Computed values

compound; space group; system; lab value; method; remark; result
orthorhombic Al2SrO4; Cmcm; -; Al2SrO4 (P21): optical gap 6.5 eV (onset of fundamental absorption in VUV spectra); DFT-HSE06; -; "theoretical smallest direct band-gap energy Eg,dir 5.48 eV; theoretical Eg (with SOC) 5.48 eV"
rhombohedral CoFe6Ge; R-3m; -; -; r2SCAN+rVV10; -; total magnetic moment per atom 2.19 Bohr magnetons per atom
tetragonal InNaTe2; I4/mcm; (1 0 0)-oriented surface; -; DFT-r2SCAN; on (100), C next to In, H to Te; "CH4 dissociation barrier relative to the adsorbed molecule at the r2SCAN level 2.49 eV; r2SCAN activation energy for CH4 dissociation from the gas phase 2.405 eV; r2SCAN energy of CH4 fragments coadsorbed on neighboring sites 1.76 eV; r2SCAN transition-state energy for CH4 dissociation 2.41 eV"
orthorhombic CdAg2GeS4; Pmn21; -; -; r2SCAN, at 300 K with vibrations; -; vibrationally corrected r²SCAN volume at 300 K 23.18 Å3/atom